Simulation summary

According to BLYP, hexagonal close-packed ruthenium has a N(E) within ~0.2 eV of E_F of 0.894 states/eV per atom and a mean magnitude of the group velocity on the Fermi surface of 6.329 10⁵ m/s.
At the DFT (PBEsol) level, CuUP2 [I4/mmm, tetragonal] ((001) in-plane biaxial strain of +3%) shows a N(E) within ~0.2 eV of E_F of 1.464 states/eV per atom, a spin polarization near E_F of 66.35 %, a highest spin moment of any atom of 1.260 μ_B, a strain energy E_s of 13.98 meV atom⁻¹ and a mean in-plane normal stress in the tension-positive convention of 4.567 GPa.
According to optB86b-vdW, V3Cr5 [P4/mmm] (+2% biaxial strain in the (110) plane, other dimensions held) has a N(E) within ~0.2 eV of E_F of 0.650 states/eV per atom.
At the BEEF-vdW level, Al2GeO2 [I4/mmm, tetragonal] shows a N(E) within ~0.2 eV of E_F of 0.281 states/eV per atom.
At the r2SCAN meta-GGA level, Al2Ga3V3 [Pmmm, orthorhombic] shows a N(E) within ~0.2 eV of E_F of 0.673 states/eV per atom, a G_H of 72.34 GPa, a Hill Young's modulus E_H of 185.7 GPa, an isotropic Poisson ratio (VRH) of 0.283, a longitudinal sound speed in the polycrystalline material of 6.261 km/s and a polycrystalline shear wave velocity of 3.441 km/s.
At the DFT (PBEsol) level, TiFe2In [P4/mmm] shows a N(E) within ~0.2 eV of E_F of 0.934 states/eV per atom, a mean magnitude of the group velocity on the Fermi surface of 1.748 10⁵ m/s, a spin polarization near E_F of -75.99 %, a G_H of 89.21 GPa, a Hill Young's modulus E_H of 229.1 GPa and an elastic stiffness c11 of 301.4 GPa.
According to DFT-LDA, ZnSn2Cd2Se5 [R3m, rhombohedral] has a N(E) within ~0.2 eV of E_F of 0.101 states/eV per atom.
According to SG4, CuAl2 [I4_1/amd, tetragonal] has a N(E) within ~0.2 eV of E_F of 0.331 states/eV per atom.
At the GFN1-xTB (tight binding) level, ordered Ge1.5Si1.5C [Pm, monoclinic] shows a N(E) within ~0.2 eV of E_F of 0.155 states/eV per atom.
According to MS-PBEl, Cu7Cd [Fm-3m] has a N(E) within ~0.2 eV of E_F of 0.313 states/eV per atom.
At the DFT (PBEsol) level, AlFe5 [C2/m, monoclinic] (NM calculation) shows a N(E) within ~0.2 eV of E_F of 1.605 states/eV per atom and an E − E_FM (reference started ferromagnetic) of 155.4 meV per Fe atom.
At the DFT-LDA level, L12 Fe3Pt [Pm-3m] (+1% biaxial strain in the (111) plane, other dimensions held) shows a N(E) within ~0.2 eV of E_F of 1.278 states/eV per atom, a mean magnitude of the group velocity on the Fermi surface of 2.873 10⁵ m/s, a spin polarization near E_F of -45.19 % and a highest spin moment of any atom of 2.665 μ_B. When unstrained Fe3Pt (Cu3Au type, Pm-3m) is measured, the ordered moment is 2.7 μB (for Fe, 4.2 K, atomically ordered).
According to MGGAC, In2ScSe4 [R-3m, rhombohedral] has a N(E) within ~0.2 eV of E_F of 0.499 states/eV per atom.
At the mBEEF level, TiCo2Sn [P4/mmm] (+0.5% biaxial strain in the (001) plane) shows a N(E) within ~0.2 eV of E_F of 0.230 states/eV per atom, a mean magnitude of the group velocity on the Fermi surface of 5.143 10⁵ m/s, a spin polarization near E_F of 53.55 % and a highest spin moment of any atom of 1.304 μ_B. Experiment gives unstrained TiCo2Sn (Fm-3m) an ordered moment of 1.03 μB (for Co, Moment per Co).
At the DFT (PBEsol) level, AlGaTl3Sb5 [Imm2, orthorhombic] ((010) in-plane biaxial strain of -0.8%) shows a N(E) within ~0.2 eV of E_F of 0.068 states/eV per atom, a strain energy E_s of 0.967 meV atom⁻¹ and a mean in-plane normal stress in the tension-positive convention of -0.582 GPa.
According to GFN1-xTB (tight binding), ordered Ge0.8Si0.2C [Cm, monoclinic] (under uniaxial strain of +1.5% in the [010] direction, other dimensions fixed) has a N(E) within ~0.2 eV of E_F of 0.115 states/eV per atom.
According to HSE06 hybrid DFT, GaPd3 [Pm-3m, cubic] has a N(E) within ~0.2 eV of E_F of 0.544 states/eV per atom and a mean magnitude of the group velocity on the Fermi surface of 5.340 10⁵ m/s.
At the DFT (PBEsol) level, AlCu3Te4 [I-42m, tetragonal] (+2% strain applied along the [001] axis) shows a N(E) within ~0.2 eV of E_F of 0.575 states/eV per atom, a strain energy E_s of 0.674 meV atom⁻¹ and an applied uniaxial stress (σ > 0 for tension) of 0.488 GPa.
At the DFT (PBEsol) level, Os3MnHf2 [R-3m, rhombohedral] shows a N(E) within ~0.2 eV of E_F of 0.895 states/eV per atom, a spin polarization near E_F of -6.81 % and a highest spin moment of any atom of 2.130 μ_B.
According to DFT-LDA, ordered Nb0.75Ta0.25Mo [P4/mmm, tetragonal] has a N(E) within ~0.2 eV of E_F of 0.621 states/eV per atom.
At the DFT (PBEsol) level, CoNb2 [I4/mcm, tetragonal] shows a N(E) within ~0.2 eV of E_F of 0.881 states/eV per atom.
According to DFT (PBEsol), ZrMnGe [P-62m] (on the lattice of TaMnGe) has a N(E) within ~0.2 eV of E_F of 0.896 states/eV per atom, a spin polarization near E_F of -58.29 % and a highest spin moment of any atom of 1.068 μ_B.
At the HSE06 hybrid DFT level, ZnSc2CSn [P4/mmm] shows a N(E) within ~0.2 eV of E_F of 0.100 states/eV per atom.
According to MGGAC, Cu3CoTi4 [I4mm, tetragonal] has a N(E) within ~0.2 eV of E_F of 0.738 states/eV per atom.
According to r²SCAN-L, Ni3Pt2Mo3Mn2 [P4/mmm, tetragonal] has a N(E) within ~0.2 eV of E_F of 0.758 states/eV per atom, a spin polarization near E_F of -1.47 % and a highest spin moment of any atom of 3.615 μ_B.
According to r2SCAN meta-GGA, ordered Sn1.5Si1.5C [P3m1, trigonal] has a N(E) within ~0.2 eV of E_F of 0.309 states/eV per atom.
At the N12-SX level, LuNb2Al4 [I4/mmm] shows a N(E) within ~0.2 eV of E_F of 0.303 states/eV per atom.
At the r2SCAN meta-GGA level, Ba2FePtO6 [Fm-3m] (-0.8% biaxial strain in the (110) plane) shows a N(E) within ~0.2 eV of E_F of 0.339 states/eV per atom, a spin polarization near E_F of -88.85 %, a highest spin moment of any atom of 3.955 μ_B, a strain energy E_s of 1.798 meV atom⁻¹ and a mean in-plane normal stress in the tension-positive convention of -2.514 GPa.
According to MS-PBEl, Mo7Ta [P4/mmm, tetragonal] (-1.6% strain applied along the [110] axis) (remark: doubtful) has a N(E) within ~0.2 eV of E_F of 0.486 states/eV per atom.
At the DFT-LDA level, Nb2CSe2 [R-3m, rhombohedral] ((0001) in-plane biaxial strain of -2%) (remark: doubtful: the average over energy may be far from the value at the Fermi level itself, and can even change the other way) shows a N(E) within ~0.2 eV of E_F of 0.212 states/eV per atom.
At the r2SCAN meta-GGA level, CuNi3Co3 [Cm, monoclinic] (using the Co3Pt3Cu cell parameters) shows a N(E) within ~0.2 eV of E_F of 0.941 states/eV per atom, a spin polarization near E_F of -68.08 % and a highest spin moment of any atom of 2.146 μ_B.
At the HSE06+D3(BJ) level, In3Te4 [R-3m, rhombohedral] (-1.5% strain applied along the [0001] axis) shows a N(E) within ~0.2 eV of E_F of 0.181 states/eV per atom, a strain energy E_s of 0.828 meV atom⁻¹ and an applied uniaxial stress (σ > 0 for tension) of -0.633 GPa.